Simulation summary

## W2MoS3Se3, Br replacing S (site 2 of 3) in a sheet, site fraction 1/9
r2SCAN results
electron affinity: 4.02 eV

## rhombohedral ordered Ga0.4Al0.6As0.8Sb0.2 [R3m, no. 160], (11-20) slab, 6.1 Å thick
PBEsol results
electron affinity: 4.98 eV

## CuPt-ordered Al0.5Ga0.5As [R3m, no. 160], (11-20) slab, 8.1 Å thick
WC results
electron affinity: 4.02 eV

## orthorhombic In2AlNAs2 [Imm2, no. 44], (100) slab, 5.8 Å thick
PBE results
electron affinity: 4.58 eV

## rhombohedral InAlO3 [R3c, no. 161], (11-20) slab, 10.3 Å thick
PBE+D3(BJ) results
electron affinity: 4.70 eV

## zinc(II) selenide, (110) slab, 12.2 Å thick
HSE06 results
electron affinity: 3.63 eV
experiment: electron affinity 4.12 eV ((110) face, photoemission ionisation energy minus band gap)

## rhombohedral Be2PI [R3m, no. 160], 2D form, layer number N = 1
r²SCAN+D3(BJ)-ATM results
remark: doubtful
electron affinity: 3.38 eV

## cubic Cs2GeI6 [Fm-3m, no. 225], (111) slab, 19.6 Å thick
HSE06+D3(BJ) results
electron affinity: 5.84 eV

## alpha-cristobalite SiO2 [P43212], (100) surface, 7.6 Å film
HSE06@PBE results
electron affinity: 2.02 eV
experiment: SiO2 (amorphous): electron affinity 0.9 eV (300 K, approximate)

## GeSiO4 [P-421m], (001) surface, 16.7 Å film
PBEsol results
electron affinity: 5.44 eV

## orthorhombic La4N2S3 [Pnnm, no. 58], (100) slab, 10.2 Å thick
PBE results
remark: doubtful: the cells may differ in a second way, such as a distortion that only some of them made, so their differences needn't come from the stated change
electron affinity: 3.20 eV

## zincblende Si0.5Ge0.5 [F-43m, no. 216], (110) slab, H-capped slab of thickness 15.7 Å
PBE0@PBE results
electron affinity: 3.02 eV

## trigonal Al3Sb2As [P3m1, no. 156], (11-20) slab, 8.6 Å thick
SCAN results
electron affinity: 4.16 eV

## alpha-quartz GeO2 [P3221], (0001) surface, 9.5 Å film
rSCAN results
electron affinity: 4.77 eV

## trigonal GeSiCSn [P3m1, no. 156], (11-20) slab, 3.7 Å thick
PBE+D3(BJ) results
electron affinity: 3.94 eV

## aluminum nitride, slab model of the (110) surface, ~11 Å thick, outermost Al replaced by In
r2SCAN results
electron affinity: 3.94 eV

## monoclinic ordered GeS0.5Se0.5 [P21/m, no. 11], 2D form, layer number N = 1
LDA results
electron affinity: 3.66 eV

## NaCl-type lithium hydride, (110) slab, 14.1 Å thick
HSE06 results
electron affinity: 1.01 eV

## tetragonal ordered Mg0.2Zn0.8O [I4/mmm, no. 139], (110) slab, 8.5 Å thick
r2SCAN results
electron affinity: 3.38 eV
experiment: Mg0.2Zn0.8O (P63mc): electron affinity 3.7 eV (film, UPS and UV-vis Tauc gap)

## ordered AlTe0.5Se0.25S0.25, As replacing S in a sheet, site fraction 1/4
LDA results
remark: doubtful
electron affinity: 5.19 eV

## gallium(III) phosphide, (110) slab, 3.9 Å thick
PBEsol results
electron affinity: 3.83 eV
experiment: electron affinity 3.45 eV (single crystal, (110) face, cleaved surface, approximate preliminary value, photoemission)

## orthorhombic ordered Sn0.5Ge0.5O2 [Cmmm, no. 65], (010) slab, 13.1 Å thick
PBEsol results
electron affinity: 6.50 eV

## Ge2SiP3 [Cm], sheet, 2 layers
LDA results
electron affinity: 4.31 eV

## MgFeClI2Br, 2D form
r2SCAN results
remark: doubtful
electron affinity: 4.99 eV

## monoclinic In3AlGa2S3Se3 [Cm, no. 8], 2D form, layer number N = 1
PBE0@PBE results
remark: doubtful
electron affinity: 3.62 eV

## trigonal Ga3SbAs2 [P3m1, no. 156], (11-20) slab, 6.3 Å thick
PBE+D3(BJ) results
electron affinity: 4.46 eV

## rhombohedral Mg2Pt3O8 [R-3m, no. 166], (0001) slab, 14.5 Å thick
HSE06@PBE results
electron affinity: 4.92 eV

## orthorhombic antimony triselenide [Pnma, no. 62], 2D form, 2 layers thick
PBE+D3(BJ) results
electron affinity: 4.23 eV
experiment: Sb2Se3 (Pnma): electron affinity 4.15 eV

## monoclinic ordered Hg0.75Zn0.25Se0.5Te0.5 [Cm, no. 8], (010) slab, 6.6 Å thick
WC results
electron affinity: 3.82 eV

## MgSiN2 [R3m], (11-20) surface, 9.2 Å film
PBEsol results
electron affinity: 3.15 eV

## CsI [Fm-3m], (110) surface, 16.7 Å film
PBEsol results
electron affinity: 1.64 eV
experiment: CsI (Pm-3m): electron affinity 0.1 eV

## rhombohedral CdSnSb2 [R3m, no. 160], (11-20) slab, 4.7 Å thick
PBE results
electron affinity: 4.21 eV